{"compound": "Ag1 Ga1 O8 S1 Se1", "space_group": "No. 12", "system": "C2/m-ordered, unlike-pair fraction 100%", "method": "SCAN", "remark": "doubtful: it includes the strain energy of another functional's geometry", "energy relative to the Cm order [meV/atom]": -1.976}
{"compound": "americium dibromide (AmBr2)", "space_group": "No. 14", "method": "r2SCAN", "shear modulus (Hill average) [GPa]": 10.72, "Young's modulus (Hill average) [GPa]": 27.30, "largest spin moment on one atom [μB]": 6.653, "Poisson's ratio (Hill average)": 0.273, "longitudinal speed of sound in a polycrystal [km/s]": 2.258, "transverse speed of sound in a polycrystal [km/s]": 1.262}
{"compound": "B3 Ga2 Hf5", "space_group": "No. 166", "method": "MACE-MPA-0 (machine-learned potential)", "lowest optical phonon at the zone centre (negative if imaginary) [cm⁻¹]": 48.36}
{"compound": "KNp2Te6", "space_group": "Immm", "method": "LDA", "remark": "doubtful: the k-mesh, or the interpolation on it, may be too coarse", "largest spin moment on one atom [μB]": 3.268}
{"compound": "As1 Pd1 Rh1", "space_group": "No. 189", "system": "under uniaxial strain of +2% in the [0001] direction", "method": "r2SCAN", "volume [Å³ per atom]": 15.0}
{"compound": "BaGa2B2O7", "space_group": "Cmcm", "system": "-4.5% biaxial strain in the (001) plane, other dimensions held", "method": "HSE06", "theoretical band gap [eV]": 6.27}
{"compound": "Pb1 Rh1 Sc1", "space_group": "No. 62", "method": "rVV10", "remark": "doubtful: it includes the strain energy of another functional's geometry", "formation energy [eV per atom]": -0.44}
{"compound": "Fe2 O6 Sr1", "space_group": "No. 193", "method": "r2SCAN", "remark": "not the ground state", "formation energy [eV per atom]": -1.75}
{"compound": "MgNiAg4Si2S8", "space_group": "Amm2", "method": "r2SCAN", "magnetic moment [μB per atom]": 0.12}
{"compound": "CaCuAsF", "space_group": "P4/nmm", "system": "-1% uniaxial strain along [100]", "method": "HSE06", "volume [Å³ per atom]": 16.6}
{"compound": "Ag1 Ni8 Sn3", "space_group": "No. 187", "method": "PET-OMat-S (machine-learned potential)", "formation energy [eV per atom]": -0.04}
{"compound": "C2 Si1 Zr1", "space_group": "No. 156", "method": "PBEsol", "formation energy [eV per atom]": -0.02}
{"compound": "Cu2 Mg1 Sn1 Te4", "space_group": "No. 121", "method": "WC", "volume [Å³ per atom]": 29.7}
{"compound": "C12H4Br4O2", "space_group": "P21/c", "system": "at 4 GPa", "method": "HSE06+D3(BJ)", "theoretical smallest direct gap [eV]": 1.546}
{"compound": "Cu2 O4 Sc1 Y1", "space_group": "No. 164", "system": "under biaxial strain of -3.6% in the (0001) plane", "method": "r2SCAN", "lattice constant a [Å]": 3.262, "lattice constant c [Å]": 11.64, "density [g/cm³]": 5.033, "mean distance to the nearest neighbour [Å]": 1.913, "shortest distance from Y to its first shell of neighbours [Å]": 2.213, "longest distance from Y to its first shell of neighbours [Å]": 2.213}
{"compound": "Ca2 Cu6 P5", "space_group": "No. 139", "system": "under biaxial strain of -2.4% in the (001) plane", "measured": "unstrained Ca2 Cu6 P5 (I4/mmm): band gap 0 eV (a metal, no gap)", "method": "PBEsol", "theoretical band gap [eV]": 0.00}
{"compound": "F1 H1 O1 Sr1", "space_group": "No. 186", "method": "MVS", "remark": "doubtful", "hole mass (harmonic mean over directions) [m_e]": 7.271}
{"compound": "ordered LaP0.5As0.5", "space_group": "No. 123", "method": "PBEsol+D3", "formation energy [eV per atom]": -1.53}
{"compound": "ordered Cd0.75Hg0.25Te", "space_group": "No. 42", "system": "under uniaxial strain of -0.75% in the [110] direction", "method": "PBEsol", "remark": "doubtful: it relaxed to a cell whose proportions differ from the given one's by over 8%", "electron effective mass [electron masses]": 0.03}
{"compound": "Bi1 Sc1 Se3", "space_group": "No. 11", "method": "r2SCAN", "hole mass (harmonic mean over directions) [m_e]": 0.503, "shear modulus (Hill average) [GPa]": 14.47, "Young's modulus (Hill average) [GPa]": 37.23, "Poisson's ratio (Hill average)": 0.286, "longitudinal speed of sound in a polycrystal [km/s]": 2.899}
{"compound": "alpha-sodium monouranate", "measured": "Na2UO4 (Pccn): volume 14.49 Å³/atom (diffraction)", "method": "r2SCAN", "volume [Å³ per atom]": 13.8}
{"compound": "GeSb2S4", "space_group": "R-3m", "method": "r2SCAN+rVV10", "density of states within about 0.2 eV of the Fermi level [states/eV per atom]": 0.348, "energy relative to the I-4m2 structure [meV/atom]": 90.08}
{"compound": "Cs2 La2 Se3 Te1", "space_group": "No. 156", "system": "under biaxial strain of +3% in the (11-20) plane", "method": "r2SCAN", "volume [Å³ per atom]": 39.7}
{"compound": "ordered Mo0.5W0.5Ge2", "space_group": "No. 65", "system": "pressure: 12 GPa", "method": "PBEsol+DMFT", "largest lasting moment of a d shell in the paramagnet [μB]": 0.017, "largest instantaneous moment of a d shell [μB]": 1.692, "mass enhancement of the quasiparticles": 1.035}
{"compound": "Mg1 O6 W1 Zn2", "space_group": "No. 14", "method": "SevenNet-l3i5 (machine-learned potential)", "shear modulus (Hill average) [GPa]": 65.01, "Young's modulus (Hill average) [GPa]": 168.9, "highest zone-centre vibration of the computed cell [cm⁻¹]": 771.0, "Poisson's ratio (Hill average)": 0.299, "longitudinal speed of sound in a polycrystal [km/s]": 5.838, "transverse speed of sound in a polycrystal [km/s]": 3.127}
{"compound": "Ga4SiC4", "space_group": "P63mc", "system": "-0.75% biaxial strain in the (0001) plane", "method": "PBEsol", "volume [Å³ per atom]": 11.7}
{"compound": "Ba2UCoS6", "space_group": "Fm-3m", "method": "MGGAC", "magnetic moment [μB per atom]": 0.10}
{"compound": "Ag4 Co3 Sr2", "space_group": "No. 69", "method": "PBEsol", "remark": "not the ground state", "lowest optical phonon at the zone centre (negative if imaginary) [cm⁻¹]": 36.74}
{"compound": "IrCu5", "space_group": "P4/mmm", "method": "LDA", "volume [Å³ per atom]": 11.5}
{"compound": "As2 B3 In3 N4", "space_group": "No. 38", "method": "SG4", "density of states within about 0.4 eV of the Fermi level [states/eV per atom]": 0.190}
{"compound": "S1 Se1 Te2 Ti2", "space_group": "No. 160", "method": "LDA", "formation energy [eV per atom]": -0.92}
{"compound": "Ba2 Bi1 Lu1 O6", "space_group": "No. 225", "method": "LDA", "remark": "doubtful: it includes the strain energy of another functional's geometry", "energy relative to the R-3 structure [meV/atom]": 4.99}